Calculated properties

* S1 Se1 W1 (Pnnm, #58), neutral V_W center, 24-atom simulation cell: HSE06+D3(BJ) computed widest gap near the Fermi level 0.256 eV, computed gap between filled and empty levels 0.256 eV [measured: S1 Se1 W1 (P3m1): optical gap = 1.84 eV (film, 1 layer, photoluminescence band centre)]